Calculated properties

Q: What does DFT-HSE06 give for ordered Zr0.5Ti0.5O2 [Pmn21]?
A: The calculated bandgap energy is 4.25 eV.
When Zr0.5Ti0.5O2 (alloy, Pbcn) is measured, the band gap is 3.65 eV (diffuse reflectance at room temperature).

Task: estimate the DFT-HSE06 result for Sc5Ru4Au [P4/mmm].
Answer: calculated bandgap energy 0.00 eV

Q: What does DFT-HSE06 give for ZrTiMo2C4 [C2/m]?
A: The calculated bandgap energy is 0.00 eV.

Task: estimate the HISS result for TaNbS4 [I41md] (remark: doubtful: the cells may differ in a second way, such as a distortion that only some of them made, so their differences needn't come from the stated change).
Answer: calculated bandgap energy 0.41 eV

Q: What does DFT-r2SCAN give for a (10-10) slab of Sc4Ni2ZnGa [R-3m] (5.3-Å-thick slab)?
A: The calculated bandgap energy is 0.00 eV.

Q: What does DFT-HSE06 give for a (110) slab of Sr3Cu4Al2 [C2/m] (12.0-Å-thick slab)?
A: The calculated bandgap energy is 0.00 eV.

Q: What does DFT-HSE06 give for a (101) slab of LaPd4Sn2 [I4/mcm] (11.7-Å-thick slab)?
A: The calculated bandgap energy is 0.00 eV.

Q: What does TASK give for a (11-20) slab of MgPbSnSe3 [P3m1] (4.1-Å-thick slab)?
A: The calculated bandgap energy is 3.12 eV.

Task: estimate the HSE12 result for Ru4Rh3 [P63/m].
Answer: calculated bandgap energy 0.00 eV

Q: What does HISS give for a (110) slab of La2H5 [I41/amd] (3.9-Å-thick slab)?
A: The calculated bandgap energy is 0.00 eV.

Task: estimate the DFT-HSE06 result for a (110) slab of MnCu3Al4 [P4/mmm] (8.2-Å-thick slab).
Answer: calculated bandgap energy 0.00 eV

Task: estimate the r2SCAN+D3(BJ) result for As2OSeS [C2/m].
Answer: calculated bandgap energy 1.30 eV

Q: What does DFT-HSE06 give for a (100) slab of BaPt4Si4 (slab thickness of about 13 Å, indexed in the ordered cell, Pt atoms nearest the surface replaced with Ir)?
A: The calculated bandgap energy is 0.00 eV.

Task: estimate the DFT-r2SCAN result for the (110) surface of MgZrN2 [I41/amd] (14.1 Å film).
Answer: calculated bandgap energy 1.23 eV

Q: What does mBEEF give for a (010) slab of IrPdSi2 [P21/m] (7.0-Å-thick slab)?
A: The calculated bandgap energy is 0.00 eV.

Q: What does SCAN+rVV10 give for HfZrS2Se2 [C2/m]?
A: The calculated bandgap energy is 0.91 eV.

Task: estimate the DFT-PBEsol result for LaPt2B2C [I4/mmm].
Answer: calculated bandgap energy 0.00 eV
When it is measured, the band gap is 0 eV (LuNi2B2C type, a metal, no gap).

Q: What does evGW0@PBEsol give for cotunnite PbCl2?
A: The calculated bandgap energy is 4.43 eV.
Experimentally, PbCl2 (Pnma) has a band gap of 4.88 eV (orthorhombic, 298 K).

Task: estimate the DFT-HSE06 result for MgSc3Ru2 [P4/mmm].
Answer: calculated bandgap energy 0.00 eV

Task: estimate the DFT-HSE06 result for a (001) slab of lisiguangite (CuPtBiS3) (12.5-Å-thick slab).
Answer: calculated bandgap energy 1.59 eV

Task: estimate the r2SCAN0 result for InAlGaBP4 [Pm].
Answer: calculated bandgap energy 2.03 eV

Q: What does DFT (LDA) give for In3Se4 [Fd-3m]?
A: The calculated bandgap energy is 0.00 eV.
In the lab, In3Se4 (phase not stated) shows an optical gap of 0.55 eV (approximate, self-doped n-type).

Task: estimate the DFT-HSE06 result for tetragonal BaNi2P4.
Answer: calculated bandgap energy 0.00 eV

Task: estimate the sX-LDA result for MgCdTeS [Cm].
Answer: calculated bandgap energy 1.61 eV